Calculated properties

1. In1 Nb3 Ru4 (#166): PBEsol formation energy from the elements -0.22 eV per atom
2. ZrTa2SnSe8 (P2/m), +2% uniaxial strain along [010], other dimensions held: SCAN+rVV10 (remark: doubtful: the cells may differ in a second way, such as a distortion that only some of them made, so their differences needn't come from the stated change) strain energy E_s 1.110 meV per atom, uniaxial stress (tension positive) 1.171 GPa
3. N2 Ni1 O1 Pb3 (#123): TM average DOS within approximately ±0.2 eV of the Fermi level 0.481 states/eV per atom, spin polarisation of the electronic states near the Fermi level -29.73 %, largest single-site spin moment (m_max) 0.547 μ_B
4. TaCr2B4 (Immm): RPA@PBEsol (remark: doubtful: it includes the strain energy of another functional's geometry) formation energy from the elements -0.56 eV per atom
5. WSe2 (P-6m2): MS-PBEl calculated energy band gap 1.27 eV [experiment: WSe2 (2H, P63/mmc): band gap 1.2 eV]
6. Ni2PdCuIn8 (P422): optPBE-vdW formation energy from the elements -0.13 eV per atom
7. As1 B3 P3 Sb1 (#8), same cell size and shape as AlB3P3As: PBEsol average DOS within approximately ±0.2 eV of the Fermi level 0.185 states/eV per atom
8. In3 Mn2 Ni1 (#123): PBEsol+SOC total magnetic moment per atom 1.00 μB/atom